DFT results

Task: estimate the DFT (PBEsol) result for trigonal B2 N1 P1 [P3m1, trigonal].
Answer: stiffness matrix element C44 166.8 GPa, ν (Hill average) 0.165, empirical-model Hv 28.81 GPa, polycrystalline longitudinal sound velocity 12.23 km/s, polycrystalline transverse sound velocity 7.744 km/s and θD from elastic constants 1234 K

Task: estimate the PET-OMAD-S (machine-learned potential) result for tetragonal Cu1 Ge1 P2 [I-42d, tetragonal].
Answer: E_f -0.05 eV per atom

Q: What does DFT (r2SCAN) give for cubic tungsten ruthenium germanide (WRuGe2) [Fm-3m, cubic]?
A: The bulk elastic modulus is 221 GPa.

Task: estimate the DFT (r2SCAN) result for hexagonal Si1 Sn1 [P-6m2, hexagonal] ((0001) in-plane biaxial strain of +1.5%).
Answer: out-of-plane strain ε⊥ for the (0001) orientation -0.432 %

Q: What does PBE0 give for cubic C (carbon) [Fd-3m, cubic] (ε_biax = +1.6% in the (001) plane, all other strains zero)?
A: The theoretical min. direct gap is 7.374 eV.
Measurements on unstrained C (diamond, Fd-3m) find a smallest direct gap of 7.3 eV.

Task: estimate the MACE-MPA-0 (machine-learned potential) result for rhombohedral magnesium zinc selenide (MgZnSe2) [R-3m, rhombohedral] ([0001] axis strained uniaxially by -2.4%).
Answer: mean atomic volume 19.8 Å³/atom

Task: estimate the DFT-LDA result for WC-type molybdenum monophosphide.
Answer: N(E) within ~0.2 eV of EF 0.385 states/eV per atom, average electron speed at the Fermi level 6.282 10⁵ m/s, Drude ħω_p (rms average over x, y and z) 5.553 eV, bare in-plane plasma frequency ωp,ab 5.257 eV, unscreened plasma frequency along c 6.101 eV and ρ0λ averaged over transport directions 11.03 10⁻¹⁶ Ω m²

Q: What does DFT-LDA give for orthorhombic BN (boron nitride) [Fmm2, orthorhombic]?
A: The conduction-band effective mass is 0.46 m₀.

Task: estimate the hybrid DFT (HSE06) result for tetragonal scandium indium nitride (ScInN2) [P4/mmm, tetragonal] (ε_biax = -3% in the (001) plane, all other strains zero).
Answer: theoretical electronic band gap 1.62 eV

Q: What does CHGNet 0.3.0+D3(BJ) (machine-learned potential) give for cubic potassium silver bismuth chloride (K2AgBiCl6) [Fm-3m, cubic]?
A: The mean atomic volume is 30.1 Å³/atom.

Q: What does DFT (PBEsol) give for ScCuS2 [P3m1]?
A: The mean atomic volume is 17.6 Å³/atom.
Measurements on ScCuS2 (P3m1) find a volume of 18.40 Å³/atom (diffraction).

Task: estimate the DFT (r2SCAN) result for B2 RuGa [Pm-3m, cubic].
Answer: EPC constant λ 0.508 and electron MFP at 300 K 5.897 nm

Task: estimate the DFT (PBEsol) result for cubic Li-Pd-Ga compound Li2PdGa [F-43m, cubic].
Answer: mean atomic volume 13.6 Å³/atom

Q: What does DFT (PBEsol) give for tetragonal Hf1 N3 Si1 Zr1 [I4mm, tetragonal]?
A: The mean atomic volume is 10.6 Å³/atom.

Q: What does AM05 give for LuRu2Sn [Fm-3m]?
A: The N(E) within ~0.2 eV of EF is 1.176 states/eV per atom and the average electron speed at the Fermi level is 2.670 10⁵ m/s.

Q: What does DFT-LDA give for tetragonal yttrium gallium nitride (YGaN2) [P-4m2, tetragonal]?
A: The mean atomic volume is 14.2 Å³/atom.